{"compound": "Ge1 Si3 Ti1 V1", "space_group": "C2", "system": "(100) slab, 8.3 Å slab", "method": "DFT (PBE)", "density of states within about 0.2 eV of the Fermi level [states/eV per atom]": 0.634}
{"compound": "In1 La2 Ni2", "space_group": "P4/mbm", "system": "(100) slab, 11.3 Å slab", "method": "r2SCAN meta-GGA", "density of states within about 0.2 eV of the Fermi level [states/eV per atom]": 0.765}
{"compound": "Ag2 Cd1 Li1", "space_group": "Fm-3m", "method": "revPBE+D3(BJ)", "density of states within about 0.2 eV of the Fermi level [states/eV per atom]": 0.311, "mean Fermi velocity [10⁵ m/s]": 11.53}
{"compound": "CaMnSi", "space_group": "P4/nmm", "method": "DFT-LDA", "density of states within about 0.2 eV of the Fermi level [states/eV per atom]": 0.763, "spin polarisation near the Fermi level [%]": 2.46, "largest spin moment on one atom [μB]": 1.850, "measured": "ordered moment = 2.84 μB (powder, for Mn, neutron diffraction)"}
{"compound": "C1 N1 V1 W1", "space_group": "R3m", "system": "(11-20) slab, 9.0 Å slab", "method": "DFT (PBE)", "density of states within about 0.2 eV of the Fermi level [states/eV per atom]": 0.565}
{"compound": "Al2 Li3", "space_group": "R-3m", "system": "(0001) slab, 14.0 Å slab", "method": "rev-vdW-DF2", "density of states within about 0.2 eV of the Fermi level [states/eV per atom]": 0.438}
{"compound": "Ge2 Ni1 Pt1", "space_group": "Pmc21", "method": "DFT (PBE)", "density of states within about 0.2 eV of the Fermi level [states/eV per atom]": 0.299}
{"compound": "In1 Te1", "space_group": "Fm-3m", "system": "(001) slab, 9.4 Å slab", "method": "DFT (PBE)", "density of states within about 0.2 eV of the Fermi level [states/eV per atom]": 0.438}
{"compound": "Ba1 Pb3", "space_group": "R-3m", "system": "(0001) slab, 22.9 Å slab", "method": "r2SCAN meta-GGA", "density of states within about 0.2 eV of the Fermi level [states/eV per atom]": 0.453}
{"compound": "Au1 Co1", "space_group": "P4/mmm", "system": "(110) slab, 7.8 Å slab", "method": "DFT (PBE)", "density of states within about 0.2 eV of the Fermi level [states/eV per atom]": 1.392, "spin polarisation near the Fermi level [%]": -74.88, "largest spin moment on one atom [μB]": 1.952}
{"compound": "L10 NiCu", "space_group": "P4/mmm", "system": "(110) slab, 3.5 Å slab", "method": "r2SCAN meta-GGA", "density of states within about 0.2 eV of the Fermi level [states/eV per atom]": 1.007, "spin polarisation near the Fermi level [%]": -70.36, "largest spin moment on one atom [μB]": 0.705}
{"compound": "Pd1 Si1", "space_group": "P213", "system": "(001) slab, 9.8 Å slab", "method": "WC", "density of states within about 0.2 eV of the Fermi level [states/eV per atom]": 0.366}
{"compound": "Ba1 Pt1 Sb1", "space_group": "P-6m2", "system": "(11-20) slab, 11.3 Å slab", "method": "DFT (PBEsol)", "density of states within about 0.2 eV of the Fermi level [states/eV per atom]": 0.642}
{"compound": "Ag1 In1 Sn1", "space_group": "P3m1", "system": "(11-20) slab, 6.9 Å slab", "method": "r2SCAN+D3(BJ)", "density of states within about 0.2 eV of the Fermi level [states/eV per atom]": 0.305}
{"compound": "face-centered cubic Co", "system": "(111) slab, 8.1 Å slab", "method": "WC", "density of states within about 0.2 eV of the Fermi level [states/eV per atom]": 0.801, "spin polarisation near the Fermi level [%]": -61.51, "largest spin moment on one atom [μB]": 1.741}
{"compound": "N1 Ti1", "method": "BLYP", "density of states within about 0.2 eV of the Fermi level [states/eV per atom]": 0.439, "mean Fermi velocity [10⁵ m/s]": 6.780}
{"compound": "Mo1 N2 V1", "space_group": "P-6m2", "system": "(11-20) slab, 6.9 Å slab", "method": "r2SCAN meta-GGA", "density of states within about 0.2 eV of the Fermi level [states/eV per atom]": 0.554}
{"compound": "NbMo", "space_group": "Cmmm", "system": "(010) surface, 11.4 Å film", "method": "DFT (PBEsol)", "density of states within about 0.2 eV of the Fermi level [states/eV per atom]": 0.833}
{"compound": "PdCoO2 delafossite", "system": "(11-20) slab, 8.6 Å slab", "method": "DFT (PBE)", "density of states within about 0.2 eV of the Fermi level [states/eV per atom]": 0.516}
{"compound": "Na1 Sb1 Zn1", "system": "thin (100)-oriented layer, with a thickness of about 11 Å", "method": "DFT (PBEsol)", "density of states within about 0.2 eV of the Fermi level [states/eV per atom]": 0.080}
{"compound": "fluorite-type CoSi2", "space_group": "Fm-3m", "method": "DFT-LDA", "density of states within about 0.2 eV of the Fermi level [states/eV per atom]": 0.336, "mean Fermi velocity [10⁵ m/s]": 7.658}
{"compound": "B2 NiAl", "space_group": "Pm-3m", "system": "(110) surface, 8.1 Å film", "method": "PW91", "density of states within about 0.2 eV of the Fermi level [states/eV per atom]": 0.493}
{"compound": "Mo4 Ta1", "system": "thin (0001)-oriented layer, parent-cubic {111} orientation, with a thickness of about 14 Å", "method": "DFT (PBE)", "density of states within about 0.2 eV of the Fermi level [states/eV per atom]": 0.717}
{"compound": "CoPt2NiSi2", "space_group": "R3m", "system": "(11-20) surface, 7.7 Å film", "method": "DFT (PBE)", "density of states within about 0.2 eV of the Fermi level [states/eV per atom]": 0.701}